First-principles data

ordered GaSe$_{0.75}$S$_{0.25}$ [No. 44], neutral selenium interstitial (Se$_{\mathrm{i}}$), 32-atom cell, from the pure elements by DFT (LDA) (remark: doubtful: it includes the strain energy of another functional's geometry) => formation energy 1.4 eV
zinc selenide, (110)-oriented surface, 16.2 Å film by PET-OMat-S (machine-learned potential) => surface energy 0.3 J/m² [experiment: surface energy = 0.6 J/m² ((110) face, fracture energy, fracture experiments)]
ordered Hf$_{0.5}$Zr$_{0.5}$O$_{2}$ [No. 88] by DFT (r2SCAN) (remark: doubtful: it includes the strain energy of another functional's geometry) => formation energy -3.8 eV per atom
CGeSi$_{2}$ [No. 186], nitrogen incorporated on the carbon sublattice (N$_{\mathrm{C}}$), 1 in 8 by DFT (r2SCAN) => density of states within about 0.4 eV of the Fermi level 0.160 states/eV per atom
RbLi2H3 [P-3m1], Mg substituting for Li, 1 in 8 by DFT (r2SCAN) => calculated widest gap near the Fermi level 2.981 eV, calculated gap between filled and empty levels 0.000 eV
HfTi2N3 [I4/mmm] by DFT (r2SCAN) => calculated band gap 0.0 eV
ferroselite (iron diselenide), (100)-oriented surface, 21.2 Å film by WC => work function 4.6 eV
ordered Mg$_{0.25}$Zn$_{0.75}$O [No. 8] by optB88-vdW => calculated band gap 1.3 eV [experiment: Mg0.25Zn0.75O (alloy, P63mc): band gap = 3.83 eV (film, optical absorption)]
Al$_{2}$GaInN$_{4}$ [No. 99] by SevenNet-l3i5 (machine-learned potential) => volume 11 Å³ per atom
ZnSnSb2, (110) film, about 9 Å thick, with P for the outermost Sb by DFT-PBEsol => ionization potential 4.9 eV
InGaPAs [P3m1], (11-20) surface, 8.3 Å film by DFT-PBEsol => ionization potential 5.3 eV
boron arsenide [No. 194], two-dimensional crystal, 4 layers by DFT (LDA) (remark: doubtful) => work function 5.2 eV
nickel oxide, (001)-oriented film, about 8 Å thick, with Mg for the outermost Ni by WC => density of states within about 0.2 eV of the Fermi level 0.213 states/eV per atom, spin polarisation near the Fermi level -7.35 %, largest spin moment on one atom 1.433 μB
CdHf$_{4}$Pt [No. 12] by revPBE => density of states within about 0.2 eV of the Fermi level 0.602 states/eV per atom
CoNi3Si8 [Pmmm], Sb substituting for Si (next to 1 Co and 3 Ni), 1 in 16 by DFT (r2SCAN) (remark: doubtful: it includes the strain energy of another functional's geometry) => substitution energy 2.2 eV
Mg3SSeTe [#156] by PET-OMAD-S+D3(BJ) (machine-learned potential) => volume 26 Å³ per atom